2H-Si by DFT-PBE → atomic volume 20.4 Å³ per atom; vs expt.: Si (Fd-3m): volume 20.02 Å³/atom (diffraction)
Ge2Bi2Te5 [Cm], biaxial ε∥ = -2%, (100) plane by PET-OMat-S (machine-learned potential) → atomic volume 33.2 Å³ per atom
CdGeAs2 [R3m], under an applied pressure of 12 GPa by SevenNet-l3i5 (machine-learned potential) → atomic volume 22.7 Å³ per atom
WTi3Si4 [Pmm2] by PET-MAD-S 1.6 (machine-learned potential) → atomic volume 14.6 Å³ per atom
Ge3SiO8 [Cmmm] by DFT-PBEsol → atomic volume 9.3 Å³ per atom
1T-TaS2 [P-3m1], -1% [1-100] uniaxial strain by PBE+D3(BJ) → atomic volume 18.4 Å³ per atom; vs expt.: unstrained TaS2 (Fmm2): volume 35.06 Å³/atom (diffraction)
LiCaP [P-62m] by PET-OMAD-S+D3(BJ) (machine-learned potential) → atomic volume 17.8 Å³ per atom
W2Se3S [Cm] by GFN1-xTB (tight binding) → atomic volume 18.3 Å³ per atom
Y2FeCo3B4 [C222], +3.6% [001] uniaxial strain by DFT-r2SCAN → atomic volume 12.1 Å³ per atom
Mg2CrMoO8 [Amm2] by DFT-PBEsol → atomic volume 12.6 Å³ per atom
Hf3CoNiSi3 [Amm2], biaxial ε∥ = -1.6%, (001) plane by DFT-PBE → atomic volume 15.0 Å³ per atom
LiAuB2Si2 [P-3m1] by PET-OMat-S (machine-learned potential) → atomic volume 13.5 Å³ per atom
cassiterite (SnO2), biaxial ε∥ = -1%, (110) plane by r2SCAN+SOC → atomic volume 11.9 Å³ per atom; vs expt.: unstrained SnO2 (P42/mnm): volume 11.91 Å³/atom (diffraction)
SrBaRu2O6 [P4/mmm], -1.5% biaxial strain in the (001) plane by MACE-MPA-0 (machine-learned potential) → atomic volume 12.8 Å³ per atom
TaAl2 [Fm-3m] by DFT-PBEsol → atomic volume 20.2 Å³ per atom
NdB6 [Pm-3m] by DFT-PBEsol → atomic volume 9.9 Å³ per atom; vs expt.: volume 10.05 Å³/atom (diffraction)